InMo (No. 221) was studied in PBEsol, where its V/N equals 17.4 Å³ per atom.
Within PBE, LiSbTe2 (P-3m1) is found to have a V/N of 29.2 Å³ per atom.
MnPS3 (No. 12) was studied in rev-vdW-DF2 (remark: not the ground state), where its V/N equals 20.0 Å³ per atom.
GeSi7 (R3) was studied in GFN1-xTB (tight binding), where its V/N equals 20.5 Å³ per atom.
CoPd (No. 47) was studied in PBEsol, where its V/N equals 12.7 Å³ per atom.
Within MACE-MPA-0 (machine-learned potential), Ga6As2PSb3 (P31m) is found to have a V/N of 26.3 Å³ per atom.
AlNb2 (No. 194) was studied in PBEsol, where its V/N equals 16.8 Å³ per atom.
When BaN2 (C2/c) is measured, the volume is 18.39 Å³/atom (295 K, diffraction). BaN2 (No. 15) was studied in MACE-MPA-0 (machine-learned potential), where its V/N equals 20.1 Å³ per atom.
Within PET-MAD-S 1.6 (machine-learned potential), zinc-blende AlP is found to have a V/N of 20.5 Å³ per atom.
Within LDA, MoOS (No. 129) is found to have a V/N of 13.2 Å³ per atom.
Mg2GeSiN4 (No. 4) was studied in r2SCAN, where its V/N equals 11.1 Å³ per atom.
Sr4SeS3 (No. 221) was studied in LAK, where its V/N equals 29.0 Å³ per atom.
Within PET-OMAD-S (machine-learned potential), Sc4InN5 (No. 166) is found to have a V/N of 11.4 Å³ per atom.
Na2TaNbS6 (R3) was studied in MACE-MPA-0 (machine-learned potential), where its V/N equals 22.2 Å³ per atom.
Within SevenNet-l3i5 (machine-learned potential), GaAlNAs (No. 156) is found to have a V/N of 17.1 Å³ per atom.
Within r2SCAN, AlIn (No. 123) is found to have a V/N of 21.3 Å³ per atom.
Within PET-MAD-S 1.6 (machine-learned potential), Al4P3As (No. 8) is found to have a V/N of 21.1 Å³ per atom.
HfTiV2Si8 (Cm) was studied in PBE, where its V/N equals 14.2 Å³ per atom.
In the lab, ZnCl2 (P21/c) shows a volume of 25.33 Å³/atom (diffraction). Within vdW-DF-cx, gamma-ZnCl2 is found to have a V/N of 24.5 Å³ per atom.
Within PET-OMat-S (machine-learned potential), GeSiO4 (Cmmm) is found to have a V/N of 8.9 Å³ per atom.
Experimentally, CoO2 (Cm) has a volume of 10.12 Å³/atom (diffraction). O1-CoO2 (No. 164) was studied in PBE+D3(BJ), where its V/N equals 9.9 Å³ per atom.
Within PBE, LaNiPt4 (No. 65) is found to have a V/N of 18.1 Å³ per atom.
Within r2SCAN, Cd4Se2STe (No. 25) is found to have a V/N of 29.4 Å³ per atom.
IrCuAl4 (I422) was studied in PBE, where its V/N equals 15.4 Å³ per atom.
Measurements on PbSb2O6 (P-31m) find a volume of 14.49 Å³/atom (diffraction). Within SevenNet-l3i5 (machine-learned potential), PbSb2O6 (No. 162) is found to have a V/N of 15.3 Å³ per atom.
Within PBE+D3(BJ), CuAu-ordered InGaSb2 (No. 115) is found to have a V/N of 32.4 Å³ per atom.
Within r²SCAN+D4, InSe (No. 2) is found to have a V/N of 27.2 Å³ per atom.
Within SevenNet-0 (machine-learned potential), LiFeSSe (No. 156) is found to have a V/N of 21.2 Å³ per atom.
Within MACE-MPA-0 (machine-learned potential), Ag3InBi2O6 (C2/m) is found to have a V/N of 17.6 Å³ per atom.
Ca3CO (No. 221) was studied in PBE, where its V/N equals 18.6 Å³ per atom.
TaSnSe4 (No. 10) was studied in PBE+D3(BJ), where its V/N equals 24.2 Å³ per atom.
Within PBEsol, HfZr3O8 (C222) is found to have a V/N of 14.1 Å³ per atom.